Calculated properties

antimony sulfide in P21/c by HSE06+D3 → volume 24 Å³/atom [experimental value: Sb2S3 (Pnma): volume = 24.37 Å³/atom (diffraction)]
Sc5Ga2Bi in I4/mcm, (105) surface by r²SCAN → surface energy 1.2 J/m2